DFT results

Calculations on As3B5Sb2(100) (space group C2) (7.8 Å thick layer) with r2SCAN+D3(BJ) yield an ionization energy of 5.30 eV.
With HSEsol+SOC, we obtain for a zinc-for-aluminum substitution (Zn_Al) in Al2C (space group P6_3/mmc) (substitution level 1/36) a density of states within about 0.4 eV of the Fermi level of 0.071 states/eV per atom.
Calculations on Bi2Nb9S16 (space group C2/m) (two widely spaced dopants) with rVV10 yield a density of states within about 0.4 eV of the Fermi level of 0.536 states/eV per atom and an interaction energy of the pair (negative for attraction) of 0.155 eV.
With DFT-r2SCAN, we obtain for a magnesium-for-zinc substitution (Mg_Zn) (8-fold site) in Ru9Sb8Zn7 (space group Fm-3m) (substitution level 1/7) a density of states within about 0.4 eV of the Fermi level of 0.717 states/eV per atom.
With DFT-r2SCAN, we obtain for AlSbTe3(010) (space group P2_1/m) (6.1 Å thick layer) a mean distance to the nearest neighbour of 2.653 Å, a distance between the film's outermost nuclei of 5.543 Å and a shortest distance between two atoms of 2.520 Å.
Calculations on Cd4MgSeTe4(010) (space group Cm) (6.8 Å thick layer) with DFT-HSE06 yield a calculated smallest direct gap of 2.432 eV.
With SevenNet-0 (machine-learned potential), we obtain for Mg2SeTe (space group P3m1) a volume of 30.5 Å³/atom.
Calculations on the (110) surface of Li3NbO4 (space group Pmn21) (8.5 Å film) with DFT (LDA) yield an electron affinity of 1.36 eV.
With MS1, we obtain for AuBr5K2 (space group I4mm) a hole mass (harmonic mean over directions) of 0.467 m_e.
With DFT-HSE06, we obtain for a neutral O vacancy (site 4 of 6) in CuGaSn3O8 (space group Cm) (26-atom cell, from the pure elements) (remark: doubtful: it includes the strain energy of another functional's geometry) a formation energy of 3.99 eV.
With DFT-HSE06, we obtain for a beryllium-for-platinum substitution (Be_Pt) in L12 Pt3Ti (space group Pm-3m) (substitution level 1/24) a density of states within about 0.4 eV of the Fermi level of 0.563 states/eV per atom.
Calculations on Ag3Au2Y3(10-10) (space group P-62m) (6.4 Å thick layer) with TM yield a work function of 3.41 eV.
Calculations on a thin film exposing the (11-20) face of CrLiSe2 (≈7-Å-thick layer, film plane {110} in the underlying cubic frame, outermost Li exchanged for K) with HSEsol yield a largest spin moment on one atom of 3.256 μB.
Calculations on F6KRe (space group Fm-3m) with DFT-r2SCAN yield a formation energy of -2.54 eV/atom.
With DFT-PBEsol, we obtain for PRhTa (space group Pnma) a density of states within about 0.4 eV of the Fermi level of 0.588 states/eV per atom.
With DFT-HSE06, we obtain for CaCuMg5Zn (space group Imm2) a formation energy of -0.07 eV/atom.
With DFT-r2SCAN, we obtain for GeSiTi4(101) (space group P4/mcc) (7.7 Å thick layer) a density of states within about 0.2 eV of the Fermi level of 0.819 states/eV per atom.
With DFT-r2SCAN, we obtain for N3Y2Zr(10-10) (space group P-3m1) (5.8 Å thick layer) a density of states within about 0.2 eV of the Fermi level of 0.319 states/eV per atom.
With DFT-HSE06, we obtain for a sheet of CoSb2F12 (space group P-1) (2 layers) an electron affinity of 5.50 eV.
With DFT-r2SCAN, we obtain for a neutral gallium-on-aluminum antisite (Ga_Al) (site 1 of 3) in AlGaO3 (space group Cm) (30-atom simulation cell) a calculated widest gap near the Fermi level of 3.615 eV and a calculated gap between filled and empty levels of 3.615 eV. As measured, AlGaO3 (alloy, R-3c) has a band gap of 6.45 eV (film, XPS energy-loss onset).
Calculations on BaBiCl3I3Li (space group P1) with AM05 (remark: doubtful: it includes the strain energy of another functional's geometry) yield an energy of mixing from LiBaBiCl6 and LiBaBiI6 in the P312 structure of -1.029 meV/atom.
Calculations on a gallium-for-niobium substitution (Ga_Nb) in Nb3S4 (space group P6_3/m) (substitution level 1/12) with DFT-r2SCAN yield a lattice constant a of 9.624 Å, a lattice constant c of 3.433 Å, a mean distance from the doped site to its 8 nearest neighbours of 2.718 Å and a change in volume per atom of 1.833 %.
Calculations on Au2Ge2LaY (space group Imm2) with HSE12s yield a calculated band gap of 0.00 eV.
With DFT-PBEsol, we obtain for a (001) film of MnBiSe2Br (about 13 Å thick, with Sb for the outermost Bi) a work function of 4.35 eV.
Calculations on CrCsSe2 (space group R3m) with PET-OMat-S (machine-learned potential) yield a shear modulus (Hill average) of 24.27 GPa, a Young's modulus (Hill average) of 60.89 GPa, a Poisson's ratio (Hill average) of 0.255, a longitudinal speed of sound in a polycrystal of 3.728 km/s, a transverse speed of sound in a polycrystal of 2.139 km/s and an elastic Debye temperature of 236.3 K.
Calculations on Cu2HgS2Se2Si(110) (space group Fmm2) (8.3 Å thick layer) with r2SCAN+SOC (remark: doubtful: it includes the strain energy of another functional's geometry) yield a surface energy of 0.57 J/m2.
With SG4, we obtain for the (110) surface of Sc4ZrAg (space group P4/mmm) (9.0 Å film) a work function of 3.04 eV.
With HSE06+D3(BJ), we obtain for a sheet of VSiTe (space group P4/nmm) (3 layers) a density of states within about 0.2 eV of the Fermi level of 0.399 states/eV per atom.
Calculations on a neutral vacant palladium site (Va_Pd) (site 1 of 2) in Ge3Pd3Ti2W (space group Amm2) (36 atoms per supercell, pure elements as reference) with DFT-r2SCAN yield a formation energy of 1.27 eV.
With GAM, we obtain for BaMg2S3(010) (space group Immm) (10.3 Å thick layer) an ionization energy of 4.89 eV.
With DFT-r2SCAN, we obtain for a neutral Mo vacancy in KFeMo2O8 (space group P-3) (36-atom cell, from the pure elements) (remark: doubtful: two programs disagree under PBEsol) a formation energy of 11.44 eV.
Calculations on Co5Mn2RhTi8 (space group I4/mmm) with PET-OMat-S (machine-learned potential) yield a shear modulus (Hill average) of 62.51 GPa, a Young's modulus (Hill average) of 166.5 GPa, a highest zone-centre vibration of the computed cell of 342.2 cm⁻¹, an energy of mixing from Ti4MnRh3 and Ti4MnCo3 in the P4/mmm structure of 7.525 meV/atom, a Poisson's ratio (Hill average) of 0.332 and a longitudinal speed of sound in a polycrystal of 6.003 km/s.